Calculated properties

1. BN, sheet: HSE06@PBE calculated band gap 5.6 eV
2. LuO$_{7}$Si$_{2}$Y (space group C2, no. 5): DFT (PBEsol) calculated band gap 4.7 eV
3. (100) Ir$_{2}$Pd surface (space group I4/mmm, no. 139), 5.5 Å slab: DFT (PBEsol) calculated band gap 0.0 eV
4. BiSbSe$_{2}$Te (space group R3m, no. 160), 2D form, 1 monolayer: DFT (PBEsol) calculated band gap 0.9 eV [observed: bulk BiSbSe2Te (tetradymite solid solution, R-3m): band gap = 0.3 eV (77 K, scanning tunneling spectroscopy)]
5. RuNiSi4 (space group P4/mmm), (101) surface, 15.9 Å film: DFT (LDA) calculated band gap 0.0 eV
6. (10$\bar{1}$0) Al$_{4}$Li$_{5}$ surface (space group P$\bar{3}$m1, no. 164), 7.7 Å slab: DFT (PBEsol) calculated band gap 0.0 eV
7. AlAs$_{3}$Ga$_{5}$P$_{3}$ (space group Pm, no. 6): SCAN calculated band gap 1.5 eV
8. (110) strontium dihydride surface (space group Fm$\bar{3}$m, no. 225), 10.4 Å slab: PBE+D4 calculated band gap 1.4 eV
9. (010) calcium dicarbide-II surface (space group C2/c, no. 15), 8.2 Å slab: HSE06@PBE calculated band gap 3.4 eV
10. B2 caesium bromide: DFT (PBE) calculated band gap 4.2 eV [observed: band gap = 7.3 eV]
11. (0001) tin(IV) oxide surface (space group P3$_{1}$21, no. 152), 10.6 Å slab: HSE06@PBE calculated band gap 3.3 eV [observed: bulk SnO2 (P42/mnm): band gap = 3.3 eV (powder, diffuse-reflectance absorption edge)]
12. rhombohedral sodium metaniobate (space group R3c, no. 161): HSE06@PBE calculated band gap 4.7 eV [observed: NaNbO3 (Pbcm): optical gap = 3.5 eV (at an unstated temperature, by electron energy-loss spectroscopy, on a polycrystal)]
13. CdH$_{4}$O$_{4}$Zn (space group P2/m, no. 10), 2D form, 1 monolayer: HSE06@PBE calculated band gap 4.0 eV
14. Hf4AgZnAlGa5 (space group P-1): PW91 calculated band gap 0.0 eV
15. (110) Cl$_{2}$LiNa surface (space group P4/mmm, no. 123), 13.4 Å slab: hybrid DFT (HSE06) calculated band gap 6.6 eV
16. (11$\bar{2}$0) AlAsInP surface (space group P3m1, no. 156), 6.1 Å slab: DFT (PBEsol) calculated band gap 0.8 eV
17. B2Te5 (space group I4/m), (100) surface, 16.0 Å film: PBE+D3(BJ) calculated band gap 0.6 eV
18. (11$\bar{2}$0) O3-sodium cobalt oxide surface (space group R$\bar{3}$m, no. 166), 8.7 Å slab: hybrid DFT (HSE06) calculated band gap 2.5 eV
19. (100) CO$_{2}$Ti$_{2}$ surface (space group I$\bar{4}$m2, no. 119), 9.8 Å slab: hybrid DFT (HSE06) calculated band gap 0.9 eV
20. lead dibromide (space group P6$_{3}$mc, no. 186), 2D form, 2-layer: GLLB-SC calculated band gap 4.8 eV [observed: bulk PbBr2 (Pnma): optical gap = 3.93 eV (8 K, two-photon excitation spectroscopy)]
21. ZnSnPAs (space group R3m), (11-20) surface, 8.3 Å film: DFT (PBE) calculated band gap 0.4 eV
22. Bi2Sb2Te5Se, sheet: DFT (PBEsol) calculated band gap 0.7 eV
23. InAl2As3 (space group I-4m2), (100) surface, 4.1 Å film: HSE06@PBE calculated band gap 2.3 eV
24. BiSb$_{3}$Te$_{6}$ (space group Cm, no. 8): HSEsol calculated band gap 0.1 eV [observed: BiSb3Te6 (alloy, R-3m): band gap = 0.17 eV (FTIR absorption edge)]
25. MgZnSi2O6 (space group C2/c): HSE06@PBE calculated band gap 6.0 eV
26. AlCo$_{2}$Ga (space group P4/mmm, no. 123): DFT (PBEsol) calculated band gap 0.0 eV
27. Hg$_{7}$S$_{2}$Te$_{5}$ (space group Cm, no. 8): SCAN calculated band gap 0.0 eV
28. (11$\bar{2}$0) N$_{2}$WZr surface (space group P$\bar{6}$m2, no. 187), 7.3 Å slab: DFT (r2SCAN) calculated band gap 0.0 eV
29. (11$\bar{2}$0) InO$_{4}$ScZn surface (space group R3m, no. 160), 8.6 Å slab: DFT (LDA) calculated band gap 1.6 eV
30. Hf3TiO8 (space group C222): DFT (PBEsol) calculated band gap 3.0 eV
31. Hf2GeSiO8 (space group C2/m): DFT (PBE) calculated band gap 1.8 eV
32. alpha-PbO2-type germanium oxide (space group Pbcn, no. 60): PBE0@PBE calculated band gap 3.9 eV [observed: GeO2 (rutile, P42/mnm): band gap = 4.68 eV]